First-principles data

With N12, we obtain for a tetragonal Se$_2$TeZn$_3$(1 0 0) slab (space group I$\bar{4}$m2) (film thickness 4.1 Å) an E$_{vac}$ − E$_{CBM}$ of 3.07 eV.
With DFT-PBEsol, we obtain for a monoclinic As$_3$Ga$_6$P$_2$Sb(0 1 0) slab (space group Cm) (film thickness 12.0 Å) an E$_{vac}$ − E$_{CBM}$ of 3.99 eV.
Calculations on a (110)-oriented surface of Pb3SSeTe (space group P2_1/m, no. 11) (7.7 Å thin film) with DFT-PBEsol yield an E$_{vac}$ − E$_{CBM}$ of 3.70 eV.
Calculations on a trigonal Cd$_3$S$_2$Te(11$\bar{2}$0) slab (space group P3m1) (film thickness 4.3 Å) with DFT-HSE06 yield an E$_{vac}$ − E$_{CBM}$ of 3.35 eV.
Calculations on a 2D sheet of monoclinic In$_2$Sb$_4$Se$_4$Te$_5$ (space group Cm) (layer count 1) with r2SCAN+D3(BJ)-ATM yield an E$_{vac}$ − E$_{CBM}$ of 4.74 eV.
Calculations on the (11-20) surface of Na2LiCoH6 (space group P-3m1) (10.0 Å film) with rev-vdW-DF2 yield an E$_{vac}$ − E$_{CBM}$ of 2.98 eV.
Calculations on a rhombohedral BiO$_3$Y(0001) slab (space group R$\bar{3}$) (film thickness 19.7 Å) with DFT-HSE06 yield an E$_{vac}$ − E$_{CBM}$ of 3.17 eV.
Calculations on a 2D sheet of trigonal CI$_2$Y$_2$ (space group P$\bar{3}$m1) (3L) with HSE12s+SOC yield an E$_{vac}$ − E$_{CBM}$ of 4.51 eV.
Calculations on a sheet of BiSbSTe2 (space group Cm) (2 layers) with rSCAN (remark: doubtful) yield an E$_{vac}$ − E$_{CBM}$ of 4.10 eV.
With DFT-PBEsol, we obtain for a trigonal Cd$_2$MgS$_6$Zn$_3$(10$\bar{1}$0) slab (space group P31m) (film thickness 11.7 Å) an E$_{vac}$ − E$_{CBM}$ of 3.93 eV.
With MS1, we obtain for a rock-salt SeSn(0 0 1) slab (film thickness 14.9 Å) an E$_{vac}$ − E$_{CBM}$ of 3.82 eV. In experiments on SeSn (orthorhombic (GeS-type, Pnma)), the electron affinity is 4.03 eV ((100) face, photoemission plus optical absorption).
With DFT-r2SCAN, we obtain for the (100) surface of Si2GeSn (space group Ama2) (12.1 Å film, hydrogen-capped) an E$_{vac}$ − E$_{CBM}$ of 3.64 eV.
With DFT (LDA), we obtain for the (010) surface of RbBeCl3 (space group Cmc21) (13.7 Å film) an E$_{vac}$ − E$_{CBM}$ of 2.17 eV.
Calculations on a 2D sheet of HgI$_2$ with DFT-HSE06 yield an E$_{vac}$ − E$_{CBM}$ of 4.18 eV.
Calculations on an orthorhombic Cd$_2$HgS$_2$Se(1 0 0) slab (space group Cmc2$_1$) (film thickness 6.3 Å) with DFT-r2SCAN yield an E$_{vac}$ − E$_{CBM}$ of 4.12 eV.
With PBEsol+D3(BJ), we obtain for a rhombohedral AlInO$_3$(11$\bar{2}$0) slab (space group R3c) (film thickness 10.3 Å) an E$_{vac}$ − E$_{CBM}$ of 4.71 eV.